DFT results

BAl3As3Sb [Ima2] was studied in PBE+D3(BJ) (remark: without LO-TO splitting), where its highest optical phonon frequency at Γ equals 529 cm^-1.
MoCrSe6 [Pm] was studied in PBE+D3(BJ), where its D_calc equals 4.872 g/cm3, its mean nearest-neighbour distance equals 2.228 Å, its lattice parameter along the a axis equals 5.603 Å, its length of lattice vector b equals 6.981 Å, its lattice constant c equals 6.053 Å and its cell angle beta (conventional cell) equals 116.5 degrees.
Within DFT (r2SCAN), cadmium mercury zinc sulfide (Cd3HgZn2S6) [Cm, no. 8] (-1.2% uniaxial deformation along [100]) is found to have a reciprocal of the direction-averaged inverse hole effective mass of 0.425 mₑ, an elastic strain energy of 0.779 meV per atom and a uniaxial stress (tension positive) of -0.766 GPa.
SiGe [P3m1] (+3.6% biaxial strain in the (0001) plane) was studied in LAK, where its elastic strain energy equals 33.85 meV per atom and its mean in-plane stress σ∥ (positive = tensile) equals 6.341 GPa.
chromium manganese boride (CrMnB4) [Pmmm, no. 47] was studied in DFT (PBEsol) (remark: not the ground state), where its magnetization M equals 0.00 μB/atom.
Within DFT (LDA), In2AlAsSb2 [P3m1, no. 156] (+3% equibiaxial strain in (0001), other strain components zero) is found to have a lowest zone-center optical phonon frequency (negative if imaginary) of 37.87 cm^-1.
Within DFT (PBEsol), Hf4In2CN [P-3m1] is found to have a calculated band-gap energy of 0.00 eV.
Within optB86b-vdW, lead tin arsenide (PbSnAs2) [R3m, no. 160] (+1.6% (0001) biaxial strain) is found to have an elastic strain energy of 3.511 meV per atom and a mean in-plane stress σ∥ (positive = tensile) of 1.011 GPa.
Ni3Ga2Sn2 [Cm] was studied in r²SCAN+rVV10 (remark: doubtful: it includes the strain energy of another functional's geometry), where its E_form equals -0.23 eV atom⁻¹.
Within mBJ, gallium aluminum oxide (GaAlO3) [Cm, no. 8] (-2% (001) biaxial strain) is found to have a reciprocal of the direction-averaged inverse hole effective mass of 3.422 mₑ.
Within r²SCAN+D3(BJ), ordered Sb2S1.5Se1.5 [Pm, no. 6] is found to have a reciprocal of the direction-averaged inverse hole effective mass of 0.885 mₑ.
strontium peroxide [I4/mmm, no. 139] was studied in PBE+D3(BJ) (remark: without LO-TO splitting), where its highest optical phonon frequency at Γ equals 903 cm^-1. Measurements on it find a highest zone-centre phonon of 865 cm⁻¹ (powder, Raman).
ordered ReS1.5Se0.5 [P3m1, no. 156] (pressure: 1.5 GPa) was studied in DFT (LDA), where its density of states within about 0.2 eV of the Fermi energy equals 0.858 states/eV per atom.
delta-WN [P-6m2] was studied in PBEsol+SOC, where its density of states within about 0.2 eV of the Fermi energy equals 0.543 states/eV per atom and its Fermi-surface average of vF equals 6.457 10⁵ m/s.
Within DFT (r2SCAN), TiF2 [Fm-3m] is found to have a magnetization M of 0.67 μB/atom.
CsCl-type YAu was studied in BLYP, where its volume equals 23.8 A^3/atom. As measured, it has a volume of 22.54 Å³/atom (diffraction).
Within PET-OMAD-S (machine-learned potential), MgLa6Al [P4/mmm] (+2% uniaxial strain along [001]) is found to have a volume of 30.7 A^3/atom.
Within DFT (PBE), the Pd-Au compound PdAu [R-3m, no. 166] (+2.4% (0001) biaxial strain) is found to have a density of states within about 0.2 eV of the Fermi energy of 0.670 states/eV per atom, a Fermi-surface average of vF of 4.730 10⁵ m/s and a mean in-plane stress σ∥ (positive = tensile) of 4.460 GPa.
arsenolite (arsenic trioxide) [Fd-3m, no. 227] was studied in rev-vdW-DF2, where its volume equals 16.3 A^3/atom. As measured, it has a volume of 16.98 Å³/atom (diffraction).
Within DFT (r2SCAN), rock-salt AgCl [Fm-3m] (at 4 GPa) is found to have a volume of 19.9 A^3/atom. When AgCl (Fm-3m) at ambient pressure is measured, the volume is 21.33 Å³/atom (diffraction).
An atomically thin sheet of tin bismuth telluride (SnBi2Te4) (lattice parameters set to GeBi2Te4 values) was studied in HSE06@PBE, where its calculated band-gap energy equals 1.01 eV.
Within DFT (PBE), rhombohedral aluminum carbide (+3% equibiaxial strain in (0001), other strain components zero) is found to have an elastic strain energy of 26.08 meV per atom and a mean in-plane stress σ∥ (positive = tensile) of 11.18 GPa.
Within DFT (PBEsol), MnP-type PdSi [Pnma] (+4.5% biaxial strain in the (010) plane, other dimensions held) is found to have a mean nearest-neighbour distance of 2.489 Å, a minimum first-shell distance around Pd of 2.489 Å and a maximum first-shell Pd–neighbour separation r_max of 3.018 Å.
Within DFT (PBEsol), silver copper antimonide (AgCu2Sb) [F-43m, no. 216] (pressure: 4 GPa) is found to have a volume of 15.6 A^3/atom.
lithium tantalum niobium oxide (Li2TaNbO6) [R3, no. 146] was studied in DFT (r2SCAN), where its volume equals 10.5 A^3/atom.
the Ni-Cu-Sn compound NiCuSn2 [Pmma, no. 51] was studied in SevenNet-l3i5 (machine-learned potential), where its E_form equals -0.13 eV atom⁻¹.
zirconium molybdenum titanium silicide (Zr3MoTi4Si8) [Pmm2, no. 25] was studied in DFT (PBE), where its E_form equals -0.45 eV atom⁻¹.
Within DFT (LDA), HfPtSSe3 [P3m1, no. 156] (+3% [11-20]/[0001] shear strain) is found to have a density of states within about 0.2 eV of the Fermi energy of 0.139 states/eV per atom.
Within DFT (PBE), LaYTi2O6 [P4/mmm] is found to have a density of states within about 0.2 eV of the Fermi energy of 0.428 states/eV per atom.
the Mn-Ag-Cu compound Mn3Ag2Cu5 [P4/mmm, no. 123] (+0.8% (001) biaxial strain) was studied in DFT (PBEsol), where its density of states within about 0.2 eV of the Fermi energy equals 0.591 states/eV per atom, its spin polarization P close to the Fermi level equals -52.63 % and its maximum atom-resolved spin moment equals 3.420 Bohr magnetons.
Within B3PW91, B2NP [P3m1] (+0.5% uniaxial strain along [1-100]) is found to have a calculated minimum direct energy gap of 2.357 eV.
ordered Sn0.1Si0.9 [I-4, no. 82] was studied in DFT (PBEsol) (remark: doubtful), where its average electron effective mass equals 0.26 mₑ.